{"formula": "hexagonal Al6 Ce1 Cu3", "sg": "P-6m2", "xc": "GGA-PBE", "volume [A^3/atom]": 16.8}
{"formula": "tolbachite (copper dichloride)", "case": "double counting: following, kelvin: 600", "xc": "PBEsol+DMFT at 600 K, paramagnetic", "DMFT quasiparticle mass enhancement m*/m_b": 1.1, "Sommerfeld coefficient γ per formula unit from DMFT [mJ/(mol K²)]": 6.2, "largest persistent on-site moment along one axis in the paramagnetic DMFT solution [μ_B]": 0.1, "largest equal-time local moment along one axis in DMFT [μ_B]": 0.46}
{"formula": "monoclinic Au2 C4 Fe1 N4", "sg": "C2/m", "xc": "r2SCANh", "E_g (r2SCANh) [eV]": 1.41, "r²SCANh direct–fundamental gap difference [eV]": 0.13}
{"formula": "hexagonal lead manganite", "sg": "P6₃mc", "xc": "r2SCAN+U", "magnetic moment per atom [Bohr magnetons per atom]": 0.00}
{"formula": "orthorhombic Fe2 Ru1 Sb3 V3", "sg": "Imm2", "xc": "r2SCAN+rVV10", "formation enthalpy [eV per atom]": -0.18}
{"formula": "ThUB8", "sg": "Cmmm", "xc": "GGA-PBE", "theoretical bandgap [eV]": 0.00}
{"formula": "orthorhombic Ba2 In1 Sb1 Se5", "sg": "Cmc2₁", "xc": "r²SCAN", "volume [A^3/atom]": 30.6, "measured": "volume 29.56 Å³/atom (153 K, diffraction)"}
{"formula": "tetragonal Cu2 Hf1 O4", "sg": "I4₁/a", "xc": "r²SCAN", "compression modulus [GPa]": 220}
{"formula": "α-gallium sesquioxide", "sg": "R-3c", "xc": "r²SCAN", "volume [A^3/atom]": 9.6, "measured": "Ga2O3 (C2/m): volume 10.44 Å³/atom (273 K, diffraction)"}
{"formula": "orthorhombic Tc2 U1", "sg": "Cmcm", "xc": "r²SCAN", "volume [A^3/atom]": 17.8}
{"formula": "Na2Cu2Mn3O10", "sg": "C2/m", "xc": "r2SCAN+U", "remark": "the magnetic order is undecided", "maximum local magnetic moment [μ_B]": 2.67, "volume magnetization μ_0M [T]": 0.29, "energy advantage of parallel spin alignment over the best alternative arrangement [meV per magnetic atom]": -22}
{"formula": "rhombohedral perovskite potassium metaniobate", "xc": "r2SCANh", "magnetic moment per atom [Bohr magnetons per atom]": 0.00}
{"formula": "Ba2ZnS3", "sg": "Cmcm", "xc": "HSEsol", "theoretical min. direct gap [eV]": 3.02, "mass density [g/cc]": 4.27, "signed distance to the hull of all other phases (positive above) [meV/atom]": 72, "measured": "Ba2ZnS3 (Pnma): band gap 3.18 eV (powder, optical absorption spectrum); Ba2ZnS3 (orthorhombic, Pnma): density 4.5 g/cm³ (experimental)"}
{"formula": "cubic In3 Mg1", "sg": "Pm-3m", "xc": "GGA-PBE", "mass density [g/cc]": 6.03, "signed distance to the hull of all other phases (positive above) [meV/atom]": 2, "cohesive energy [eV per atom]": 2.16, "total DOS at the Fermi energy [per eV per atom]": 0.35}
{"formula": "hexagonal B6 Ti2 V1", "sg": "P6/mmm", "xc": "r²SCAN", "formation enthalpy [eV per atom]": -1.00}
{"formula": "Mg3WN4", "sg": "Pmn21", "xc": "an optimally tuned hybrid with spin-orbit coupling", "theoretical bandgap [eV]": 5.25}
{"formula": "monoclinic Au1 F1 Hg1 S1", "sg": "C2/c", "xc": "r2SCAN+D4", "magnetic moment per atom [Bohr magnetons per atom]": 0.00}
{"formula": "rhombohedral Cr1 O3 V1", "sg": "R-3", "case": "double counting: following, kelvin: 600", "xc": "PBEsol+DMFT at 600 K", "percentage of magnetic-ion-derived states at the poorer edge of the DMFT gap E_g, reported as 0 if E_g is zero or set by a wide band [%]": 83}
{"formula": "triclinic Ge1 S3 Tl2", "sg": "P-1", "xc": "r2SCAN+rVV10", "mass density [g/cc]": 6.06, "signed distance to the hull of all other phases (positive above) [meV/atom]": -7, "cohesive energy [eV per atom]": 3.50, "measured": "density 5.66 g/cm³ (triclinic, directly measured density)"}
{"formula": "cubic As1 K1 Pt1", "sg": "P2₁3", "xc": "r²SCAN", "magnetic moment per atom [Bohr magnetons per atom]": 0.00}
{"formula": "hexagonal Ca1 Ge1 Mn1", "sg": "P-62m", "xc": "r²SCAN", "formation enthalpy [eV per atom]": -0.52}
{"formula": "monoclinic Cl₂·H₂O", "sg": "P2₁", "xc": "PBE+D3", "formation enthalpy [eV per atom]": -0.69}
{"formula": "trigonal C9 Cl8 Mg3 Na2", "sg": "P-3m1", "xc": "r2SCAN+rVV10", "formation enthalpy [eV per atom]": -1.27}
{"formula": "rhombohedral Gd7 N5 O3", "sg": "R3m", "xc": "GGA-PBE", "magnetic moment per atom [Bohr magnetons per atom]": 2.33}